1. trigonal Ga4Te3Se in P3m1, #156, +2% [0001] uniaxial strain: HSE06@PBE theoretical band gap 1.1 eV
2. LiNbO3-type ZnGeO3 in R3c, +2% biaxial strain in the (10-10) plane: GLLB-SC theoretical band gap 2.5 eV
3. orthorhombic KScPb2O6 in Amm2, #38, 10 GPa: DFT-PBE theoretical band gap 0.0 eV
4. monoclinic GeSi9C4 in Cm, #8, +1.5% (100) biaxial strain, out-of-plane dimension fixed: DFT-r2SCAN theoretical band gap 0.0 eV
5. trigonal Lu2Bi2AsCl in P3m1, #156, same cell size and shape as Y2Bi2AsCl: PBE+D3(BJ) theoretical band gap 0.0 eV
6. tetragonal PbAl2HfO6 in P4/mmm, #123, same cell size and shape as BaAl2HfO6: LAK theoretical band gap 2.6 eV
7. orthorhombic LaCoO3 in Imma, #74, under biaxial strain of -4.5% in the (010) plane: DFT-r2SCAN theoretical band gap 0.0 eV; vs measured: unstrained LaCoO3 (rhombohedral distorted perovskite, R-3c): band gap = 0.6 eV
8. orthorhombic TiMoRu2Si2 in Pmc21, #26, same cell size and shape as TiMoCo2Si2: DFT-r2SCAN theoretical band gap 0.0 eV
9. trigonal HfSiC2 in P3m1, #156: GW (G0W0 from PBE) theoretical band gap 1.6 eV
10. 2H-WSe2: GW (G0W0 from PBE) theoretical band gap 1.2 eV; vs measured: band gap = 1.2 eV (indirect)
11. orthorhombic BiVO4 in Cmmm, #65: DFT-r2SCAN (remark: doubtful: so small a gap may close between the k-points) theoretical band gap 0.1 eV
12. monoclinic HfSnS4 in P2/m, #10: DFT-HSE06 (remark: doubtful: the step to a band edge, which was taken from another method's bands, may not hold here) theoretical band gap 0.7 eV